{"compound": "Ta₂Zr₂VN₅", "space_group": "P6̄m2, hexagonal", "method": "PET-OMat-S (machine-learned potential)", "bulk modulus K [GPa]": 278}
{"compound": "MgLaPdAg", "space_group": "R3m, rhombohedral", "method": "r2SCAN meta-GGA", "intrinsic resistivity at 300 K [micro-ohm cm]": 22.3}
{"compound": "Sr5MgN2Sb2", "space_group": "I4/mmm", "method": "r2SCAN meta-GGA", "effective mass of electrons [m₀]": 0.13}
{"compound": "Ba3Bi2", "space_group": "P-3m1", "method": "DFT-LDA", "formation energy per atom [eV/atom]": -0.96}
{"compound": "NiAuBi2", "space_group": "P-3m1", "method": "r2SCAN meta-GGA", "remark": "doubtful", "mean carrier speed at the Fermi energy [10⁵ m/s]": 6.563}
{"compound": "TaV2C3", "space_group": "P4/nmm", "method": "DFT (PBEsol)", "frequency of the lowest Γ-point optical mode (negative values denote imaginary frequencies) [1/cm]": 108.7}
{"compound": "TiAlO3", "space_group": "R-3", "method": "PET-OMat-S (machine-learned potential)", "remark": "without LO-TO splitting", "highest optical phonon frequency at Γ [1/cm]": 706}
{"compound": "Ru₂CuNi", "space_group": "Pmm2, orthorhombic", "method": "DFT (PBEsol)", "near-Fermi-level density of states (DOS, window half-width ≈ 0.2 eV) [states/eV per atom]": 0.905, "mean carrier speed at the Fermi energy [10⁵ m/s]": 3.521, "Voigt–Reuss–Hill shear modulus [GPa]": 127.3, "Hill Young's modulus E_H [GPa]": 328.6, "free-carrier plasma energy averaged over all directions [eV]": 5.644, "direction-averaged ρλ [10⁻¹⁶ Ω m²]": 6.724}
{"compound": "RbKTl₂Br₄", "space_group": "P2/m, monoclinic", "method": "PET-MAD-S 1.6 (machine-learned potential)", "formation energy per atom [eV/atom]": -1.58}
{"compound": "Y₈Si₅C", "space_group": "I4̄, tetragonal", "system": "(001) plane strained biaxially by +2.4%", "method": "r2SCAN meta-GGA", "average volume per atom [Å3/atom]": 24.2}
{"compound": "Ti₂NiAu", "space_group": "P4mm, tetragonal", "system": "(100) plane strained biaxially by -2.4%", "method": "r2SCAN meta-GGA", "near-Fermi-level density of states (DOS, window half-width ≈ 0.2 eV) [states/eV per atom]": 0.746, "mean carrier speed at the Fermi energy [10⁵ m/s]": 2.925, "E(ε) − E(0) [meV atom⁻¹]": 10.35, "average in-plane stress (tensile positive) [GPa]": -4.422}
{"compound": "NiPtF₆", "space_group": "R3̄, rhombohedral", "method": "HSE06 hybrid DFT", "average volume per atom [Å3/atom]": 12.5, "measured": "volume 12.00 Å³/atom (diffraction)"}
{"compound": "KAgSnCl6", "space_group": "P312", "method": "HSE06+BSE", "binding energy E_b of the lowest-energy direct exciton [eV]": 1.450}
{"compound": "BaPdSn", "space_group": "P6₃/mmc, hexagonal", "system": "at the lattice parameters of BaCuSn", "method": "HSEsol+SOC", "calculated energy gap [eV]": 0.00}
{"compound": "Ti₄GePN₂", "space_group": "P6̄m2, hexagonal", "method": "r2SCAN meta-GGA", "e-ph resistivity at 300 K (I ∥ ab) [micro-ohm cm]": 19.72, "phonon contribution to the c-axis resistivity at 300 K [micro-ohm cm]": 47.14, "dimensionless electron–phonon coupling λ_el-ph": 0.344, "average distance an electron travels between collisions at 300 K [nm]": 6.757}
{"compound": "TiNb3Al4", "space_group": "Pm", "method": "PET-OMAD-S (machine-learned potential)", "polycrystalline transverse sound velocity [km/s]": 3.350, "θ_D from elastic constants [K]": 439.1}
{"compound": "chalcopyrite AgAlSe₂", "method": "HISS+SOC", "calculated min. direct gap [eV]": 2.732, "measured": "band gap 2.55 eV"}
{"compound": "Sc₂ZnAl", "space_group": "P4/mmm, tetragonal", "method": "DFT (PBEsol)", "frequency of the lowest Γ-point optical mode (negative values denote imaginary frequencies) [1/cm]": 152.4}
{"compound": "PbB2SnO6", "space_group": "R-3", "method": "MACE-MPA-0 (machine-learned potential)", "Voigt–Reuss–Hill shear modulus [GPa]": 46.38, "Hill Young's modulus E_H [GPa]": 121.9, "C11 [GPa]": 221.8, "C12 [GPa]": 79.17, "C13 [GPa]": 79.84, "C33 [GPa]": 115.6}
{"compound": "Li₃VO₄", "space_group": "P4̄3m, cubic", "method": "mBEEF", "average volume per atom [Å3/atom]": 10.4, "measured": "Li3VO4 (Pmn21): volume 10.65 Å³/atom (diffraction)"}
{"compound": "Mg₈SeSTe₆", "space_group": "Pm, monoclinic", "system": "+2% axial strain along [010] at fixed cross-section", "method": "PBEsol+D3", "calculated energy gap [eV]": 2.35}
{"compound": "TaPt₂SeS₄Te", "space_group": "Cm, monoclinic", "method": "HSE06+D3(BJ)", "calculated energy gap [eV]": 0.00}
{"compound": "Y₂GaC", "space_group": "R3̄m, rhombohedral", "method": "PET-OMat-S (machine-learned potential)", "remark": "without LO-TO splitting", "highest optical phonon frequency at Γ [1/cm]": 402}
{"compound": "Ca₂HgF₆", "space_group": "Immm, orthorhombic", "system": "(001) plane strained biaxially by -1.2%", "method": "DFT (PBEsol)", "low-frequency dielectric constant": 8.9}
{"compound": "Mg₂NiO₃", "space_group": "Immm, orthorhombic", "method": "r2SCAN+rVV10", "formation energy per atom [eV/atom]": -2.43}
{"compound": "K₃BiTe₄", "space_group": "I4̄3m, cubic", "method": "DFT (PBEsol)", "frequency of the lowest Γ-point optical mode (negative values denote imaginary frequencies) [1/cm]": 21.91}
{"compound": "In₂Ga₂AlAs₅", "space_group": "R3m, rhombohedral", "method": "GW (G₀W₀@HSE06)", "calculated min. direct gap [eV]": 1.072}
{"compound": "ScZrRuFe", "space_group": "F4̄3m, cubic", "method": "MACE-MPA-0 (machine-learned potential)", "formation energy per atom [eV/atom]": -0.39}
{"compound": "MgCd4S5", "space_group": "Imm2", "method": "r2SCAN meta-GGA", "formation energy per atom [eV/atom]": -0.99}
{"compound": "In₂AlP₂As", "space_group": "I4̄m2, tetragonal", "method": "GFN1-xTB (tight binding)", "remark": "without LO-TO splitting", "highest optical phonon frequency at Γ [1/cm]": 364}
{"compound": "Mo₃S₃Se₂Te", "space_group": "P3m1, trigonal", "system": "+1.6% axial strain along [11̄00] at fixed cross-section", "method": "rVV10", "E(ε) − E(0) [meV atom⁻¹]": 2.693, "uniaxial tensile stress (negative in compression) [GPa]": 2.599}
{"compound": "LaScSi", "space_group": "I4/mmm, tetragonal", "method": "r2SCAN meta-GGA", "remark": "without LO-TO splitting", "highest optical phonon frequency at Γ [1/cm]": 261}